Benchmark for Gd3Sb5O12 (I-43m)

Volume
- calculated, r²SCAN: 16.13 Å³/atom
- experiment: 15.99 Å³/atom (diffraction)